First-principles data

Q: What does DFT-PBEsol give for BaSbAsO₆ (P312, #149)?
A: The low-frequency dielectric constant is 10.

Q: What does DFT-PBEsol give for In2Al4As5P (P3m1) (remark: doubtful)?
A: The low-frequency dielectric constant is 13.

Q: What does DFT-PBEsol give for RbKPb₂P₂ (P3m1, #156) (remark: doubtful)?
A: The low-frequency dielectric constant is 13.

Q: What does DFT-PBEsol give for MgLi₂SiS₂Se₂ (C2, #5)?
A: The low-frequency dielectric constant is 7.

Q: What does DFT-PBEsol give for InAlS₃ (P6₃/mmc, #194) ((10-10) in-plane biaxial strain of -1%) (remark: doubtful)?
A: The low-frequency dielectric constant is 39.

Q: What does DFT-PBEsol give for GaAlPAs (Pmm2, #25) (pressurized to 1.5 GPa)?
A: The low-frequency dielectric constant is 12.

Q: What does DFT-PBEsol give for Cs₂MgSnS₄ (I-42m, #121)?
A: The low-frequency dielectric constant is 8.

Task: estimate the DFT-PBEsol result for InAl₆BN₈ (P3m1, #156).
Answer: low-frequency dielectric constant 15

Q: What does DFT-PBEsol give for SnSi₃O₈ (Cmmm, #65)?
A: The low-frequency dielectric constant is 14.

Experiment gives MgSiN2 (Pna21) a static permittivity of 9.5 (powder).
Task: estimate the DFT-PBEsol result for chalcopyrite magnesium silicon nitride.
Answer: low-frequency dielectric constant 9

Task: estimate the DFT-PBEsol result for UBi2O6 (P-3m1) (+1% biaxial strain in the (0001) plane).
Answer: low-frequency dielectric constant 42

Task: estimate the DFT-PBEsol result for CsRbLa2O4 (P-6m2).
Answer: low-frequency dielectric constant 19